Calculated properties

At the r2SCAN meta-GGA level, MnGa3 (No. 136) shows an average volume per atom of 16.6 Å³ per atom.

According to r2SCAN+rVV10, C4N4S3 (No. 11) has an average volume per atom of 14.4 Å³ per atom. Measurements on C4N4S3 (Pbcn) find a volume of 16.31 Å³/atom (293 K, diffraction).

At the r2SCAN+U level, Na2Ni3O5 (No. 2) shows an average volume per atom of 9.6 Å³ per atom.

According to r2SCAN meta-GGA, ordered Sr0.25Ca0.75O (No. 65) has an average volume per atom of 14.6 Å³ per atom.

At the r2SCAN meta-GGA level, Ni2PbSi (No. 14) (NSP calculation) shows an average volume per atom of 15.2 Å³ per atom.

At the r2SCAN meta-GGA level, MgFeIr (No. 74) shows an average volume per atom of 15.4 Å³ per atom.

According to r2SCAN meta-GGA, MgZrO3 (No. 161) has an average volume per atom of 11.5 Å³ per atom.

At the DFT (PBEsol) level, Pd5TlAs (No. 123) shows an average volume per atom of 16.1 Å³ per atom.

At the r2SCAN+U level, Li4Ni3Ti3Sb2O16 (No. 8) shows an average volume per atom of 10.4 Å³ per atom.

According to r2SCAN meta-GGA, Ca4PtO6 (R-3c) has an average volume per atom of 12.8 Å³ per atom. When it is measured, the volume is 12.87 Å³/atom (296 K, diffraction).

At the r2SCAN meta-GGA level, Ca3Ni3Al (No. 63) shows an average volume per atom of 20.0 Å³ per atom.

At the r2SCAN meta-GGA level, MAX-phase Ti2GeC shows an average volume per atom of 13.3 Å³ per atom.

At the r2SCAN+U+rVV10 level, NiP4O11 (P21/c) shows an average volume per atom of 12.6 Å³ per atom. Measurements on it find a volume of 12.85 Å³/atom (299 K, diffraction).

At the r2SCAN+U level, vanadomalayaite (CaVSiO5) shows an average volume per atom of 11.2 Å³ per atom.

At the r2SCAN meta-GGA level, V2FeB2 (No. 127) shows an average volume per atom of 9.4 Å³ per atom.

According to r2SCAN meta-GGA, Sr5Si2N6 (C2/c) has an average volume per atom of 16.6 Å³ per atom.

According to r2SCAN meta-GGA, NaSr2AlP3 (No. 12) has an average volume per atom of 24.0 Å³ per atom.

According to optB86b-vdW, Bi2Sn3Se6 (R-3m) has an average volume per atom of 28.0 Å³ per atom.

According to vdW-DF-cx, NdRuBr (No. 12) has an average volume per atom of 27.4 Å³ per atom.

At the HSE06 hybrid DFT level, SrV2O6 (No. 60) shows an average volume per atom of 12.4 Å³ per atom. Experimentally, SrV2O6 (Pnma) has a volume of 12.49 Å³/atom (diffraction).

At the r2SCAN meta-GGA level, Ni2RhP (No. 82) shows an average volume per atom of 11.7 Å³ per atom.

According to r2SCAN meta-GGA, K8Sb2Se (Immm) has an average volume per atom of 38.6 Å³ per atom.

At the r2SCAN+rVV10 level, Gd3Te4 (I4/mmm) shows an average volume per atom of 33.4 Å³ per atom.

According to r2SCAN meta-GGA, Sr3OTe2 (No. 62) has an average volume per atom of 31.6 Å³ per atom.